Computed values

We ran TPSS on Ga$_{2}$AuCuSe$_{4}$ (I-4) (remark: doubtful: it includes the strain energy of another functional's geometry) and found that its heat of formation is -0.3 eV/atom.
We ran DFT-r2SCAN on Cd$_{3}$La (Fm-3m) (at 3 GPa) and found that its DOS within ~0.2 eV of E$_{F}$ is 0.370 states/eV per atom and its mean Fermi speed is 7.934 10⁵ m/s.
When K$_{3}$PCl$_{6}$ (Fm-3m) is calculated with MACE-MPA-0 (machine-learned potential), the heat of formation is -1.4 eV/atom.
When HfZr (P-6m2) is calculated with DFT-r2SCAN, the mean atomic volume is 23 A^3/atom.
When Ti$_{2}$ScKO$_{6}$ (P4/mmm) is calculated with DFT (LDA) (remark: doubtful), the electron effective mass is 0.51 mₑ.
We ran DFT-PBEsol on GeTiO$_{3}$ (Pm-3m) (remark: doubtful) and found that its electron effective mass is 0.27 mₑ.
We ran PET-OMat-S (machine-learned potential) on GaYN$_{2}$ (P4/mmm) and found that its mean atomic volume is 13 A^3/atom.
We ran LDA (VWN) on ZnCa$_{3}$O$_{4}$ (Pm-3m) and found that its electron effective mass is 0.19 mₑ.
When Al$_{3}$As$_{2}$Sb (P3m1) (uniaxially strained by +0.75% along [1-100]) is calculated with DFT (LDA), the calculated energy band gap is 0.3 eV.
We ran MACE-MPA-0 (machine-learned potential) on Fe$_{5}$Mn$_{3}$ (Cmm2) and found that its mean atomic volume is 11 A^3/atom.
When Cd4Te3Se (P-43m) (-0.5% biaxial strain in the (111) plane) is calculated with SevenNet-l3i5 (machine-learned potential), the E(ε) − E(0) is 0.350 meV/atom and the mean in-plane stress (negative in compression) is -0.324 GPa.
When In$_{2}$MgGeO$_{6}$ (P-6m2) is calculated with MACE-MPA-0 (machine-learned potential) (remark: without LO-TO splitting), the maximum zone-center phonon frequency (no LO-TO splitting) is 731 cm^-1.
We ran DFT-PBEsol on Li2TaNbO6 (C2) (-1% uniaxial strain along [010]) and found that its mean atomic volume is 12 A^3/atom.
We ran DFT-PBEsol on zinc-blende SnSi and found that its lattice parameter a is 5.996 angstrom, its density is 4.523 g/cm³, its average nearest-neighbor distance is 2.596 angstrom, its shortest Sn–X distance (X in the first shell) is 2.596 angstrom and its largest Sn–ligand distance in the first coordination shell is 2.596 angstrom.
We ran DFT-PBE on Ti4Hf4CN7 (Amm2) (at 5 GPa) and found that its DOS within ~0.4 eV of E$_{F}$ is 0.326 states/eV per atom.
When Al$_{5}$CuCo (Cm) is calculated with LAK, the DOS within ~0.2 eV of E$_{F}$ is 0.308 states/eV per atom.
We ran DFT-PBE on Pb2ZnTe3 (I4/mmm) (at 0.5 GPa) (remark: doubtful) and found that its DOS within ~0.2 eV of E$_{F}$ is 0.086 states/eV per atom.
When a sheet of PbO is calculated with DFT-HSE06, the calculated energy band gap is 3.6 eV.
We ran PBE+SOC on a sheet of TlI (biaxial strain ε$_{∥}$ = +3%) and found that its calculated E$_{g}$^dir is 2.598 eV.
When AlGaN$_{2}$ (P3m1) (biaxial ε$_{∥}$ = -2%, (0001) plane) is calculated with DFT-PBE, the calculated E$_{g}$^dir is 2.614 eV.
We ran DFT-PBE on Ru$_{3}$Mn (Cmmm) and found that its mean atomic volume is 14 A^3/atom.
We ran DFT (LDA) on rock-salt MoN and found that its mean atomic volume is 10 A^3/atom. Experimentally, MoN (P63mc) has a volume of 10.01 Å³/atom (diffraction).
We ran DFT-PBEsol on CdMnSe2 (C2/m) (+1% biaxial strain in the (010) plane) and found that its largest on-site spin moment is 4.149 μB, its E(ε) − E(0) is 1.339 meV/atom and its mean in-plane stress (negative in compression) is 1.131 GPa.
When Mg3CdO4 (Pm-3m) (-2% biaxial strain in the (001) plane) is calculated with DFT-PBEsol, the electron effective mass is 0.26 mₑ.